When Hf3ZrC3As in Pmmm, #47 is calculated with MACE-MPA-0 (machine-learned potential), the cell volume per atom is 14.4 Å³/atom. We ran DFT (LDA) on gamma-TiAl in P4/mmm, #123 and found that its density of states within about 0.2 eV of the Fermi energy is 0.877 states/eV per atom, its average band velocity magnitude at E_F is 3.794 10⁵ m/s, its Hill-averaged shear modulus G_H is 72.68 GPa, its Young's modulus E in the Hill approximation is 183.3 GPa, its C11 is 212.3 GPa and its C12 is 73.29 GPa. In the lab, TiAl (L1_0 (gamma), P4/mmm) shows a Young's modulus of 176.9 GPa (polycrystal, 298 K, single-phase, composition off-stoichiometric, as extruded, tensile test). In the lab, TiAl (γ, P4/mmm) shows a shear modulus of 75.7 GPa (298 K). We ran DFT-r2SCAN on HfTiRu2O8 in P2/m, #10 (+2.4% [100] uniaxial strain) and found that its cell volume per atom is 11.1 Å³/atom. We ran rev-vdW-DF2 on Ge2SbGaTe5 in P3m1, #156 (+1% equibiaxial strain in (0001)) and found that its ε_zz (z normal to the (0001) plane) is -1.194 %. We ran PBE+D3(BJ) on Al3B5N8 in P3m1, #156 (pressure: 2 GPa) and found that its cell volume per atom is 9.3 Å³/atom. When ScNbMo2Fe2 in Imm2, #44 (-0.5% [010] uniaxial strain) is calculated with SevenNet-l3i5 (machine-learned potential), the cell volume per atom is 15.6 Å³/atom. When TaVO5 in P21/m, #11 (pressure: 1.5 GPa) is calculated with DFT-PBEsol (remark: doubtful), the effective mass of electrons is 3.76 m_e. When Li2AgSn in F-43m, #216 (pressure: 20 GPa) is calculated with TPSS, the cell volume per atom is 13.9 Å³/atom. Experimentally, Li2AgSn (F-43m) at ambient pressure has a volume of 17.58 Å³/atom (diffraction). When Hf2Ti2AlN3 in P63/mmc (+2% biaxial strain in the (0001) plane) is calculated with DFT-r2SCAN, the cell volume per atom is 12.8 Å³/atom. We ran MACE-MPA-0 (machine-learned potential) on FePd in P-6m2, #187 and found that its bulk modulus is 166 GPa. When CaAl2ZrO6 in R32, #155 is calculated with LAK, the computed band gap is 4.26 eV. When TiTa2CN2 in P-6m2, #187 is calculated with PET-OMat-S (machine-learned potential), the Hill-averaged shear modulus G_H is 173.3 GPa, the Young's modulus E in the Hill approximation is 431.9 GPa, the C11 is 518.3 GPa, the C12 is 144.2 GPa, the C13 is 136.7 GPa and the C33 is 698.4 GPa. When SnPbSi4Ge6 in Pm, #6 (-3% equibiaxial strain in (010)) is calculated with DFT-r2SCAN, the E_strain is 23.55 meV atom⁻¹ and the avg. in-plane stress (+ = tension) is -5.231 GPa. When NbTi3O8 in P2/m, #10 (+4.5% [010]/[001] shear strain) is calculated with DFT-PBE (remark: doubtful), the density of states within about 0.4 eV of the Fermi energy is 0.341 states/eV per atom. When LaI3 in P63/m, #176 is calculated with DFT-PBE, the cell volume per atom is 41.4 Å³/atom. We ran DFT-PBEsol on α-CaF2 and found that its unit cell dimension a is 5.427 Å, its mass density is 3.245 g/cm^3 and its mean NN distance is 2.350 Å. Experiment gives it a = 5.45 Å and a density of 3.2 g/cm³ (fluorite, colorless).